{"compound": "ferberite (FeWO₄)", "experiment": "a = 4.742, b = 5.722, c = 4.971 Å (synchrotron powder XRD, on the paper's own axes)", "method": "LDA", "lattice constant a [Å]": 4.565, "cell length b [Å]": 5.572, "c-axis length [Å]": 4.869, "lattice parameter β [°]": 89.33}
{"compound": "thiospinel CuV₂S₄", "experiment": "a = 9.808 Å (spinel)", "method": "HSE06+D3", "lattice constant a [Å]": 9.769}
{"compound": "Mn5Si3-type Ti₅Si₃", "experiment": "volume = 15.57 Å³/atom (diffraction)", "method": "OFR2", "V/N [Å^3/atom]": 15}
{"compound": "olivine LiFePO₄", "system": "DFT+U geometry obtained with the r2SCAN functional", "method": "r²SCAN0", "calculated E_gap [eV]": 5.4}
{"compound": "monoclinic AuTeI", "space_group": "#14", "experiment": "optical gap = 0.9 eV (approximate value, spectral reflectance)", "method": "B3LYP", "remark": "it relaxed far from the starting structure", "calculated lowest direct bandgap [eV]": 2.08}
{"compound": "tetragonal Cr₅B₃", "space_group": "#140", "experiment": "formation enthalpy = -248.9 kJ/mol, or -0.3225 eV/atom (tetragonal, 298 K)", "method": "vdW-DF-cx", "formation enthalpy [eV atom⁻¹]": -0.4}
{"compound": "tolbachite (CuCl2)", "space_group": "C2/m", "experiment": "a = 6.904, b = 3.3, c = 6.824 Å (298 K, powder X-ray diffraction, on the paper's own axes)", "method": "r²SCAN+D3", "lattice constant a [Å]": 6.800, "cell length b [Å]": 3.288, "c-axis length [Å]": 6.571, "lattice parameter β [°]": 119.31}
{"compound": "Sc2Co", "space_group": "I4/mcm", "method": "PBEsol", "net spin moment [μB/atom]": 0.0}
{"compound": "cubic Bi₄Ge₃O₁₂", "space_group": "#220", "experiment": "band gap = 4.1 eV (eulytite, 298 K, approximate)", "method": "r²SCAN", "calculated lowest direct bandgap [eV]": 4.21}
{"compound": "calcite-type FeBO₃", "experiment": "volume = 8.95 Å³/atom (diffraction)", "method": "r²SCANh", "V/N [Å^3/atom]": 9}
{"compound": "orthorhombic Ba₅In₄Te₄S₇", "space_group": "#44", "system": "geometry: r2SCAN-rVV10", "experiment": "band gap = 2.13 eV (optical absorption edge)", "method": "G0W0 from r²SCAN, plus r²SCAN's shift by spin-orbit coupling", "calculated lowest direct bandgap [eV]": 2.51}
{"compound": "chalcostibite CuSbS₂", "experiment": "volume = 20.69 Å³/atom (diffraction)", "method": "r²SCAN+rVV10", "V/N [Å^3/atom]": 21}
{"compound": "α-Sn", "experiment": "volume = 34.19 Å³/atom (diffraction)", "method": "OFR2", "V/N [Å^3/atom]": 35}
{"compound": "PbTaSe2", "space_group": "P-6m2", "method": "r²SCAN0", "net spin moment [μB/atom]": 0.0}
{"compound": "pyrite-type SiAs₂", "space_group": "#205", "experiment": "a = 6.023 Å (diffraction)", "method": "vdW-DF-cx", "lattice constant a [Å]": 6.044}
{"compound": "cubic Na₂O", "space_group": "#225", "experiment": "a = 5.55 Å (fluorite, X-ray diffraction)", "method": "r²SCAN+D3", "lattice constant a [Å]": 5.451}
{"compound": "monoclinic BiCdO₂Cl", "space_group": "#11", "experiment": "a = 7.588, b = 4.14, c = 6.059 Å (293 K, powder X-ray diffraction, on the paper's own axes)", "method": "r²SCAN+D4", "lattice constant a [Å]": 6.063, "cell length b [Å]": 4.139, "c-axis length [Å]": 7.595, "lattice parameter β [°]": 101.39}
{"compound": "orthorhombic IrS₂", "space_group": "#62", "experiment": "volume = 16.54 Å³/atom (diffraction)", "method": "r²SCAN", "V/N [Å^3/atom]": 17}
{"compound": "cubic Mg₂Si", "experiment": "Debye temperature = 398 K", "method": "LAK", "longitudinal sound speed cl [km s⁻¹]": 8.18, "transverse sound velocity vt [km s⁻¹]": 5.23, "Debye temperature [K]": 620}
{"compound": "cubic Mg₃Al₂Si₃O₁₂", "space_group": "#230", "method": "revPBE", "remark": "the highest of several", "LO phonon frequency at Γ [cm⁻¹]": 994}
{"compound": "triclinic Cs₂In₂(Te₄O₁₀)(TeO₃)₂", "space_group": "#2", "system": "at the r²SCAN equilibrium geometry", "method": "G0W0 from r²SCAN", "calculated lowest direct bandgap [eV]": 5.26}
{"compound": "gamma-InSe", "method": "r²SCAN+D4", "V/N [Å^3/atom]": 30}
{"compound": "RuO2", "space_group": "P42/mnm", "experiment": "formation enthalpy = -305 kJ/mol, or -1.054 eV/atom", "method": "optB88-vdW", "formation enthalpy [eV atom⁻¹]": -1.3}
{"compound": "spinel ZnCr₂S₄", "space_group": "#227", "method": "optB88-vdW", "remark": "without LO-TO splitting", "highest Γ-point phonon frequency [cm⁻¹]": 379}